According to PBE0, a neutral O vacancy (site 1 of 3) in LaTeO4F (space group C2/m) (28-atom cell) has a calculated widest DOS gap near the Fermi level EF of 5.005 eV and a calculated highest occupied to lowest unoccupied eigenvalue gap of 5.005 eV.

According to MS-PBEl, a N substitutional on S (N_S) (site 7 of 7) in MgZn6S7 (space group R3m, no. 160) (substitution level 1/21) (remark: doubtful: the moment doesn't fit the electron count, so bands are partly filled on this k-mesh) has a calculated widest DOS gap near the Fermi level EF of 2.605 eV and a calculated highest occupied to lowest unoccupied eigenvalue gap of 0.000 eV.

At the optB86b-vdW level, a neutral Zn vacancy (V_Zn) (site 1 of 2) in BeCd3Zn2Te6 (space group P1, no. 1) (periodic cell with 24 atoms) shows a calculated widest DOS gap near the Fermi level EF of 1.082 eV and a calculated highest occupied to lowest unoccupied eigenvalue gap of 0.000 eV.

According to MS-B86bl, a neutral I vacancy (V_I) (site 2 of 2) in RbAuI4O12 (space group C2, no. 5) (periodic cell with 36 atoms) has a calculated widest DOS gap near the Fermi level EF of 1.810 eV and a calculated highest occupied to lowest unoccupied eigenvalue gap of 1.810 eV. Experiment gives undoped RbAuI4O12 (C2) a band gap of 2.5 eV.

According to HSE06, a neutral S vacancy (site 2 of 2) in Cd2SSe (space group Cm) (32-atom cell) has a calculated widest DOS gap near the Fermi level EF of 1.914 eV and a calculated highest occupied to lowest unoccupied eigenvalue gap of 1.914 eV.

At the vdW-DF2 level, a S substitutional on P (S_P) (next to 1 Al and 3 Ga) in GaAl2PAs2 (space group P3m1, no. 156) (substitution level 1/8) (remark: doubtful) shows a calculated widest DOS gap near the Fermi level EF of 0.544 eV.

According to DSH, a Ca substitutional on Ba (Ca_Ba) in Ba2SrS3 (space group P-3m1, no. 164) (substitution level 1/18) has a calculated widest DOS gap near the Fermi level EF of 4.056 eV and a calculated highest occupied to lowest unoccupied eigenvalue gap of 4.056 eV.

According to HSE06, a neutral Se vacancy (V_Se) (site 2 of 3) in Pb5SSe3Te (space group Cm, no. 8) (periodic cell with 30 atoms) has a calculated widest DOS gap near the Fermi level EF of 0.569 eV and a calculated highest occupied to lowest unoccupied eigenvalue gap of 0.569 eV.

At the HSE06 level, a Li substitutional on Si (Li_Si) in thortveitite (Sc2Si2O7) (substitution level 1/6) shows a calculated widest DOS gap near the Fermi level EF of 3.454 eV, a calculated highest occupied to lowest unoccupied eigenvalue gap of 1.785 eV, a total spin magnetic moment of the cell of 3 μ_B and a maximum site-projected spin moment of 0.675 μ_B.

According to HSE06, a neutral Hf-on-Te antisite defect (Hf_Te) (site 5 of 5) in a sheet of HfTe5 (periodic cell with 30 atoms) (remark: doubtful: a label or description may not fit the structure that was computed) has a calculated widest DOS gap near the Fermi level EF of 1.119 eV and a calculated highest occupied to lowest unoccupied eigenvalue gap of 1.119 eV.

According to evGW0@r2SCAN, a neutral Ga-on-Al antisite defect (Ga_Al) (site 1 of 3) in InGaAl3P5 (space group Cm, no. 8) (periodic cell with 30 atoms) has a calculated widest DOS gap near the Fermi level EF of 1.757 eV and a calculated highest occupied to lowest unoccupied eigenvalue gap of 1.757 eV.

According to DD-RSH-CAM, an Au substitutional on Al (Au_Al) in MgAl2O4 (space group Cmcm, no. 63) (substitution level 1/12) (remark: doubtful) has a calculated widest DOS gap near the Fermi level EF of 3.935 eV.

According to HSE06, a Sr substitutional on Ba (Sr_Ba) in BaTeS3 (space group Pnma, no. 62) (substitution level 1/8) has a calculated widest DOS gap near the Fermi level EF of 2.733 eV and a calculated highest occupied to lowest unoccupied eigenvalue gap of 2.733 eV.

According to HSE06, AgNCO (space group P2_1/m, no. 11) has a calculated widest DOS gap near the Fermi level EF of 4.446 eV and a calculated highest occupied to lowest unoccupied eigenvalue gap of 4.446 eV.

At the PBEsol level, a Lu substitutional on Sr (Lu_Sr) in SrCa3O4 (space group Pm-3m, no. 221) (substitution level 1/4) (remark: doubtful: the moment doesn't fit the electron count, so bands are partly filled on this k-mesh) shows a calculated widest DOS gap near the Fermi level EF of 3.232 eV and a calculated highest occupied to lowest unoccupied eigenvalue gap of 0.000 eV.

At the MS0 level, a Be substitutional on Bi (Be_Bi) in R-phase BiFeO3 (substitution level 1/8) shows a calculated widest DOS gap near the Fermi level EF of 0.773 eV and a calculated highest occupied to lowest unoccupied eigenvalue gap of 0.000 eV.

According to HSE06, a Be substitutional on Mg (Be_Mg) in Mg2Cd3HgTe6 (space group P-4m2, no. 115) (substitution level 1/8) has a calculated widest DOS gap near the Fermi level EF of 1.554 eV and a calculated highest occupied to lowest unoccupied eigenvalue gap of 1.554 eV.

At the HSE06 level, chalcopyrite AgInSe2 shows a calculated widest DOS gap near the Fermi level EF of 0.939 eV and a calculated highest occupied to lowest unoccupied eigenvalue gap of 0.939 eV. Experimentally, AgInSe2 (I-42d) has a band gap of 1.23 eV (chalcopyrite, 200 K, optical absorption).

At the HSE06 level, CaSnAs2O8 (space group C2/m, no. 12) shows a calculated widest DOS gap near the Fermi level EF of 4.359 eV and a calculated highest occupied to lowest unoccupied eigenvalue gap of 4.359 eV.

At the HSE06 level, a Ge substitutional on Se (Ge_Se) in wurtzite MgSe (space group P6_3mc, no. 186) (substitution level 1/24) shows a calculated widest DOS gap near the Fermi level EF of 0.895 eV, a calculated highest occupied to lowest unoccupied eigenvalue gap of 0.722 eV, a total spin magnetic moment of the cell of 2 μ_B and a maximum site-projected spin moment of 0.590 μ_B. In experiments on undoped MgSe (zinc blende, F-43m), the band gap is 4.05 eV (300 K).

At the HSE06 level, a Bi substitutional on Ti (Bi_Ti) (site 3 of 3) in Ti3SiO8 (space group Pm, no. 6) (substitution level 1/6) shows a calculated widest DOS gap near the Fermi level EF of 1.467 eV, a calculated highest occupied to lowest unoccupied eigenvalue gap of 1.135 eV, a total spin magnetic moment of the cell of 1 μ_B and a maximum site-projected spin moment of 0.169 μ_B.

At the HSE06 level, a Nb substitutional on Si (Nb_Si) in beta-Si3N4 (space group P6_3/m, no. 176) (16.7% Nb substitution) shows a calculated widest DOS gap near the Fermi level EF of 1.445 eV and a calculated highest occupied to lowest unoccupied eigenvalue gap of 0.000 eV. In experiments on undoped Si3N4 (cubic spinel, Fd-3m), the band gap is 4.8 eV (powder, soft X-ray absorption and emission spectroscopy).

According to PBE0, a Te substitutional on S (Te_S) (site 1 of 3) in 6H-ZnS (substitution level 1/24) has a calculated widest DOS gap near the Fermi level EF of 3.430 eV and a calculated highest occupied to lowest unoccupied eigenvalue gap of 3.430 eV. Experimentally, undoped ZnS (6H, P63mc) has a band gap of 3.84 eV.

At the r2SCAN0 level, InGaZnO4 (space group R3m, no. 160) shows a calculated widest DOS gap near the Fermi level EF of 4.213 eV and a calculated highest occupied to lowest unoccupied eigenvalue gap of 4.213 eV. As measured, InGaZnO4 (R-3m) has a band gap of 3.27 eV (powder, optical gap).

At the vdW-DF3-opt2 level, Rb2SrCaAs2 (space group P-4m2) shows a calculated widest DOS gap near the Fermi level EF of 1.024 eV and a calculated highest occupied to lowest unoccupied eigenvalue gap of 1.024 eV.

According to HSE06, a Sn substitutional on Al (Sn_Al) in LuAlB2O6 (space group R-3, no. 148) (substitution level 1/4) has a calculated widest DOS gap near the Fermi level EF of 3.976 eV, a calculated highest occupied to lowest unoccupied eigenvalue gap of 1.129 eV, a total spin magnetic moment of the cell of 1 μ_B and a maximum site-projected spin moment of 0.281 μ_B.

According to HSE06+D3(BJ), Bi2Sb4SeTe8 (space group P3m1, no. 156) has a calculated widest DOS gap near the Fermi level EF of 0.467 eV and a calculated highest occupied to lowest unoccupied eigenvalue gap of 0.467 eV.

According to r2SCAN+D3(BJ)-ATM, a Sb substitutional on Hf (Sb_Hf) in CaLa2HfO6 (space group R3, no. 146) (substitution level 1/4) has a calculated widest DOS gap near the Fermi level EF of 2.510 eV and a calculated highest occupied to lowest unoccupied eigenvalue gap of 0.602 eV.

According to HISS, a neutral O vacancy (V_O) (site 4 of 4) in Zr2TiGeO8 (space group P1, no. 1) (periodic cell with 36 atoms) has a calculated widest DOS gap near the Fermi level EF of 3.663 eV and a calculated highest occupied to lowest unoccupied eigenvalue gap of 1.894 eV.

At the HSE06 level, the neutral Cd self-interstitial (Cd_i) in Cd3B2O6 (space group P-1, no. 2) (periodic cell with 44 atoms) shows a calculated widest DOS gap near the Fermi level EF of 1.955 eV and a calculated highest occupied to lowest unoccupied eigenvalue gap of 1.955 eV.

At the r2SCAN level, a Se substitutional on S (Se_S) (next to 4 Cd and 2 Mg) in MgCdS2 (space group Pmmn, no. 59) (substitution level 1/16) shows a calculated widest DOS gap near the Fermi level EF of 1.661 eV and a calculated highest occupied to lowest unoccupied eigenvalue gap of 1.661 eV.

At the HSE06 level, a Cd substitutional on Mg (Cd_Mg) in EuMg2H6 (space group P4/mmm, no. 123) (substitution level 1/8) shows a calculated widest DOS gap near the Fermi level EF of 1.611 eV, a calculated highest occupied to lowest unoccupied eigenvalue gap of 1.611 eV, a total spin magnetic moment of the cell of 28 μ_B and a maximum site-projected spin moment of 6.842 μ_B.